First-principles data

| crystal | space group | case | functional | volume [Å^3/atom] | experiment |
|---|---|---|---|---|---|
| tetragonal WSi2 | I4/mmm | -3% uniaxial strain along [100] | DFT-PBEsol | 13.1 | unstrained WSi2 (I4/mmm): volume 13.48 Å³/atom (diffraction) |